Computed values

As measured, Ce(CO3)F (P-62c) has a refractive index of 1.717 (bastnaesite). bastnaesite cerium carbonate fluoride was studied in hybrid DFT (HSE06), where its electronic contribution to the dielectric constant equals 3.09, its optical index n equals 1.76, its optical anisotropy Δn equals 0.100, its sub-gap reflectivity R equals 0.076 and its clamped-ion polarisability equals 7.01 Å³ per formula unit. thallium tetrafluoroaluminate (TlAlF4) (space group I4/mcm, #140) was studied in hybrid DFT (HSE06), where its electronic contribution to the dielectric constant equals 2.66, its optical index n equals 1.63, its optical anisotropy Δn equals 0.106, its sub-gap reflectivity R equals 0.058 and its clamped-ion polarisability equals 7.02 Å³ per formula unit. Within DFT (r2SCAN), lithium barium phosphate (LiBaPO4) (space group P31c, #159) is found to have an electronic contribution to the dielectric constant of 2.70, a vibrational part of the static dielectric constant of 5.85, an optical index n of 1.64, an optical anisotropy Δn of 0.019, a sub-gap reflectivity R of 0.059 and a clamped-ion polarisability of 8.49 Å³ per formula unit. Within DFT (r2SCAN), Sc3VO7 (space group C2221) (remark: has imaginary modes) is found to have an electronic contribution to the dielectric constant of 5.80, an optical index n of 2.41, an optical anisotropy Δn of 0.065, a sub-gap reflectivity R of 0.171, a clamped-ion polarisability of 17.6 Å³ per formula unit and a highest polar longitudinal optical phonon frequency of 906 1/cm. La2O5Sn (space group Pnma, #62) was studied in hybrid DFT (HSE06), where its electronic contribution to the dielectric constant equals 3.90, its optical index n equals 1.97, its optical anisotropy Δn equals 0.025, its sub-gap reflectivity R equals 0.107 and its clamped-ion polarisability equals 14.5 Å³ per formula unit. Within DFT (r2SCAN), Ag2Ga2GeO6 (space group C2/m) is found to have an electronic contribution to the dielectric constant of 4.11, a vibrational part of the static dielectric constant of 4.56, an optical index n of 2.03, an optical anisotropy Δn of 0.031, a sub-gap reflectivity R of 0.115 and a clamped-ion polarisability of 16.9 Å³ per formula unit. Within hybrid DFT (HSE06), potassium cobalt formate (KCo(HCO2)3) (space group P6_322, #182) is found to have an electronic contribution to the dielectric constant of 2.27, an optical index n of 1.51, an optical anisotropy Δn of 0.069, a sub-gap reflectivity R of 0.041 and a clamped-ion polarisability of 12.9 Å³ per formula unit. AsFO (space group P2_1, #4) was studied in hybrid DFT (HSE06), where its electronic contribution to the dielectric constant equals 2.79, its optical index n equals 1.67, its optical anisotropy Δn equals 0.150, its sub-gap reflectivity R equals 0.063 and its clamped-ion polarisability equals 4.27 Å³ per formula unit. Within r2SCAN and r2SCAN+rVV10, BaCuLaTe3 (space group Cmcm, #63) is found to have an electronic contribution to the dielectric constant of 7.79, a vibrational part of the static dielectric constant of 7.12, an optical index n of 2.79, an optical anisotropy Δn of 0.177, a sub-gap reflectivity R of 0.223 and a clamped-ion polarisability of 32.9 Å³ per formula unit. ericlaxmanite (As2Cu4O9) was studied in hybrid DFT (HSE06), where its electronic contribution to the dielectric constant equals 3.65, its optical index n equals 1.91, its optical anisotropy Δn equals 0.131, its sub-gap reflectivity R equals 0.098 and its clamped-ion polarisability equals 20.3 Å³ per formula unit. Sn3O4 (space group P21/c) was studied in hybrid DFT (HSE06), where its electronic contribution to the dielectric constant equals 5.37, its optical index n equals 2.32, its optical anisotropy Δn equals 0.133, its sub-gap reflectivity R equals 0.158 and its clamped-ion polarisability equals 16.0 Å³ per formula unit. When FeCr2S4 (cubic spinel, Fd-3m) is measured, the electronic permittivity is 11.5 (single crystal, fit to infrared reflectivity). iron chromium sulfide (FeCr2S4) (space group C2/m, #12) was studied in hybrid DFT (HSE06), where its electronic contribution to the dielectric constant equals 8.90, its optical index n equals 2.98, its optical anisotropy Δn equals 0.227, its sub-gap reflectivity R equals 0.248 and its clamped-ion polarisability equals 20.4 Å³ per formula unit. Within DFT (r2SCAN), Ba3O14P2TeZn3 (space group P321, #150) is found to have an electronic contribution to the dielectric constant of 3.14, a vibrational part of the static dielectric constant of 8.77, an optical index n of 1.77, an optical anisotropy Δn of 0.018, a sub-gap reflectivity R of 0.078 and a clamped-ion polarisability of 32.8 Å³ per formula unit. O7ScSi2Y (space group C2, #5) was studied in DFT (r2SCAN), where its electronic contribution to the dielectric constant equals 3.22, its vibrational part of the static dielectric constant equals 6.40, its optical index n equals 1.79, its optical anisotropy Δn equals 0.068, its sub-gap reflectivity R equals 0.081 and its clamped-ion polarisability equals 13.6 Å³ per formula unit. Cl9Cs3Lu2 (space group R-3c, #167) was studied in hybrid DFT (HSE06), where its electronic contribution to the dielectric constant equals 2.77, its optical index n equals 1.66, its optical anisotropy Δn equals 0.000, its sub-gap reflectivity R equals 0.062 and its clamped-ion polarisability equals 37.7 Å³ per formula unit. B3La2Na3O9 (space group Amm2, #38) was studied in hybrid DFT (HSE06), where its electronic contribution to the dielectric constant equals 2.89, its optical index n equals 1.70, its optical anisotropy Δn equals 0.023, its sub-gap reflectivity R equals 0.067 and its clamped-ion polarisability equals 19.6 Å³ per formula unit.